Compound	Symmetry	Case	Theory	Remark	Result	measured
Sn3CGe2	#156	(11-20) surface plane, 8.1 Å film	DFT (PBEsol)	-	VBM depth below vacuum 4.4 eV	-
Hf3Se5S	#157	two-dimensional structure, 2 layers	PBE0@PBE	-	VBM depth below vacuum 6.4 eV	-
Cu2Ni	#225	-	MEAM (force field)	-	atomic volume 14 Å³ per atom	-
Al4Ni	#87	(1 1 0) surface plane, 17.3 Å film	DFT (PBEsol)	-	calculated band gap Eg 0.0 eV	-
wurtzite CdSe	-	(10-10) surface plane, 11.2 Å film	HSE06@PBE	-	calculated band gap Eg 1.9 eV	bulk CdSe (hexagonal, P63mc): band gap = 1.8 eV
Sb2Se2Te	#166	two-dimensional structure, 2 layers	DFT-LDA	-	calculated band gap Eg 0.4 eV	-
NiTiSi2	-	(100)-cut slab, about 8 Å thick (on the ordered crystal's own axes), with Nb for the outermost Ti	RPBE	-	electron work function 4.3 eV	-
GaAgO2	#156	-	MACE-MPA-0 (machine-learned potential)	without LO-TO splitting	highest phonon wavenumber at q = 0 (without LO–TO splitting) 713 1/cm	GaAgO2 (3-layer polytype, R-3m): highest zone-centre phonon = 674 cm⁻¹ (powder, Raman)
RuPd2NiGe2	P4/nmm	(100) surface, 3.6 Å film	DFT (PBE)	-	electron work function 4.5 eV	-
Sn3AgCd2Sc3	#38	-	SevenNet-0 (machine-learned potential)	-	Hill-averaged shear modulus GH 4.23 GPa; Young's modulus E in the Hill approximation 12.43 GPa; highest phonon frequency at q = 0 for the cell used in the calculation 175.0 1/cm; mixing energy relative to ScAgSn and ScCdSn in the P-62m structure -9.726 meV atom⁻¹	-
AlNa3GeSe	#9	neutral vacant Na site (6-fold site), 24-atom cell	DFT-LDA	-	net spin magnetic moment per cell 0.907 Bohr magnetons; largest local spin magnetic moment μ_spin 0.129 Bohr magnetons	-
CuAl	-	(100)-cut slab, about 9 Å thick, with Pt for the outermost Al	DFT (PBEsol)	doubtful	near-Fermi-level density of states (DOS, window half-width ≈ 0.2 eV) 0.314 states/eV per atom	-
Si2P2S	#36	-	GLLB-SC	-	calculated band gap Eg 2.3 eV	-
SnSi4C5	#8	-	PET-MAD-S 1.6 (machine-learned potential)	-	atomic volume 11 Å³ per atom	-
ZnSnPAs	Pmm2	Si substituting for As, 25% Si	DFT (PBE)	-	lattice parameter along the a axis 4.045 Å; lattice constant b 4.127 Å; c-axis length 5.863 Å; average of the 4 shortest interatomic distances from the doping site 2.506 Å; per-atom volume change ΔV/V0 -0.708 %	-
corundum-type In2O3	-	(0001) surface plane, 4.9 Å film	PBE0@PBE	-	VBM depth below vacuum 7.2 eV	In2O3 (Ia-3): ionisation energy = 8.15 eV
Zn2Li2SbP	#115	-	r2SCAN meta-GGA	-	atomic volume 18 Å³ per atom	-
Pb3S2Se	#164	neutral vacant S site (site 2 of 2), 36-atom cell, from the pure elements	DFT (PBE)	doubtful: it includes the strain energy of another functional's geometry	defect formation energy 1.8 eV	-
Zr2CN	#123	(1 1 0) surface plane, 11.5 Å film	DFT (PBEsol)	-	near-Fermi-level density of states (DOS, window half-width ≈ 0.2 eV) 0.243 states/eV per atom	-
TiHfO4	#26	-	PBE0	-	calculated largest spacing between adjacent energy levels near the Fermi level 5.069 eV; calculated E_LUMO − E_HOMO 5.069 eV	TiHfO4 (orthorhombic, Pbcn): optical gap = 3.42 eV (film, as deposited, indirect allowed transition, XPS Hf:Ti 0.48:0.52, optical absorption)
Si5C4Ge	#119	-	DFT (PBEsol)	-	near-Fermi-level density of states (DOS, window half-width ≈ 0.4 eV) 0.148 states/eV per atom	-
Ti2Ta2P3N	#139	-	DFT-LDA	-	atomic volume 14 Å³ per atom	-
Ga8PAs7	Cm	-	HSE06@PBE	-	calculated band gap Eg 1.0 eV	-
Mg3Zn4O7	Cm	-	SevenNet-l3i5 (machine-learned potential)	-	B0 123 GPa	-
CdMgSe2	#160	(11-20) surface plane, 10.8 Å film	r2SCAN meta-GGA	-	surface energy γ 0.5 J m-2	-
InAlGa2O6	#146	-	RPBE	-	conduction-band effective mass 0.24 m0	-
Ta2C	#166	(11-20) surface plane, 7.7 Å film	DFT (PBEsol)	-	surface energy γ 3.7 J m-2	-
Co4Ir	#12	(0 0 1) surface plane, 10.7 Å film	PET-OMat-S (machine-learned potential)	-	surface energy γ 2.7 J m-2	-
W2SSe3	#10	two-dimensional structure, 1 layer	PBE+D3(BJ)	-	calculated band gap Eg 1.7 eV	-
Ni2HfSi2	#139	(1 0 0) surface plane, 7.5 Å film	DFT (PBEsol)	-	near-Fermi-level density of states (DOS, window half-width ≈ 0.2 eV) 0.832 states/eV per atom	-
GeBi3SbTe7	#156	neutral O in an interstitial position, 36-atom cell	rVV10	-	maximum host-atom displacement Δr_max 0.453 Å	-
WMoSTe2Se	Pmn21	-	PET-OMAD-S+D3(BJ) (machine-learned potential)	-	B0 72 GPa	-